First-principles data

Task: estimate the SevenNet-0 (machine-learned potential) result for Al6P5As (P3m1).
Answer: elastic constant C44 29.20 GPa

Q: What does DFT (r2SCAN) give for HfW2CN2 (P3m1) (at 2 GPa)?
A: The lattice constant a is 3.159 Å, the lattice constant c is 17.91 Å, the density is 12.57 g/cm³, the mean distance to the nearest neighbour is 1.990 Å and the mean distance from the Hf site to its 4 nearest neighbours is 2.063 Å.

Q: What does rSCAN give for Cu3Sn (Pmmn)?
A: The volume is 14.0 Å³ per atom.
In experiments on Cu3Sn (Pmmn), the volume is 14.05 Å³/atom (diffraction).

Task: estimate the PET-MAD-S 1.6+D3(BJ) (machine-learned potential) result for Ba3CaH8 (Pm-3m).
Answer: shear modulus (Hill average) 26.96 GPa, Young's modulus (Hill average) 62.39 GPa, elastic constant C11 59.92 GPa, elastic constant C12 15.53 GPa, elastic constant C44 30.71 GPa and Poisson's ratio (Hill average) 0.157

Q: What does DFT (PBEsol) give for Sr2TiSnO6 (P4/mmm) (remark: doubtful)?
A: The electron effective mass is 1.76 electron masses.

Q: What does DFT (PBEsol) give for Co5Ni (P2/m) ((001) plane strained biaxially by -1.5%)?
A: The density of states within about 0.2 eV of the Fermi level is 1.073 states/eV per atom, the spin polarisation near the Fermi level is -71.08 %, the largest spin moment on one atom is 1.625 μB and the mean in-plane stress, positive in tension is -8.492 GPa.

Task: estimate the rigid-ion Morse (force field) result for Sn2GeSiO8 (Cmmm) (-0.75% uniaxial strain along [010]).
Answer: energy relative to the unstrained cell 0.896 meV/atom and uniaxial stress, positive in tension -3.732 GPa

Task: estimate the SevenNet-0 (machine-learned potential) result for CaMgPt3O8 (R3m).
Answer: elastic constant C44 19.96 GPa, Poisson's ratio (Hill average) 0.373, longitudinal speed of sound in a polycrystal 4.578 km/s, transverse speed of sound in a polycrystal 2.063 km/s and elastic Debye temperature 294.8 K

Q: What does DFT (PBEsol) give for Zr3Si3N8 (R3) (-2.4% biaxial strain in the (0001) plane)?
A: The volume is 11.2 Å³ per atom.

Task: estimate the DFT (PBEsol) result for SnCdSe2 (P4/mmm).
Answer: density 6.709 g/cm³, mean distance to the nearest neighbour 2.885 Å, lattice constant a 4.085 Å, lattice constant c 5.770 Å and mean distance from the Cd site to its 6 nearest neighbours 2.888 Å

Q: What does DFT (PBE) give for Zr3Cu (Pm-3m) (-0.5% uniaxial strain parallel to [111])?
A: The calculated band gap is 0.00 eV.

Task: estimate the DFT (PBE) result for SnGe3O8 (Cmmm) (-3% uniaxial strain along [001]) (remark: without LO-TO splitting).
Answer: highest zone-center phonon 778 cm⁻¹

Q: What does DFT (PBE) give for LuTaO4 (Pmn21) (on the lattice of ScTaO4)?
A: The electron effective mass is 1.04 electron masses.

Task: estimate the DFT (r2SCAN) result for Th2Sb2SeS (P21/m) (at 3 GPa).
Answer: volume 25.2 Å³ per atom

Task: estimate the DFT (PBEsol) result for Cs2KInI6 (Fm-3m).
Answer: volume 46.8 Å³ per atom

Q: What does PET-MAD-S 1.6 (machine-learned potential) give for GeSi9 (Cm) (remark: without LO-TO splitting)?
A: The highest zone-center phonon is 505 cm⁻¹.

Task: estimate the r2SCAN+rVV10 result for ZrSiTe (P4/nmm) (-3% uniaxial strain along [110]) (remark: doubtful: it relaxed to a cell whose proportions differ from the given one's by over 8%; without LO-TO splitting).
Answer: highest zone-center phonon 342 cm⁻¹

Task: estimate the DFT (LDA) result for Cs2HF (R-3m) (-1.2% uniaxial strain parallel to [0001]).
Answer: volume 27.0 Å³ per atom

Q: What does PBEsol+D3(BJ) give for GaB5N3P3 (Amm2) (at 1.5 gigapascals)?
A: The density of states within about 0.4 eV of the Fermi level is 0.030 states/eV per atom.

Task: estimate the PET-OMat-S (machine-learned potential) result for 4H-SiC (P63mc) (+1% biaxial strain in the (0001) plane).
Answer: volume 10.7 Å³ per atom
Experiment gives unstrained SiC (24-layer polytype, R3m) a volume of 10.37 Å³/atom (diffraction).

Task: estimate the DFT (PBEsol) result for CsCl-type AuLi (Pm-3m).
Answer: volume 14.3 Å³ per atom

Q: What does DFT (PBEsol) give for La2MnAlO6 (P4/mmm)?
A: The volume is 11.1 Å³ per atom.

Q: What does rigid-ion Morse (force field) give for LiNbO3-type MnTiO3 ((0001) plane strained biaxially by -3%)?
A: The energy relative to the unstrained cell is 23.30 meV/atom and the mean in-plane stress, positive in tension is -11.90 GPa.

Q: What does EAM (force field) give for CoNi4Cu5 (P-6m2) ((0001) plane strained biaxially by -1.5%)?
A: The volume is 11.2 Å³ per atom.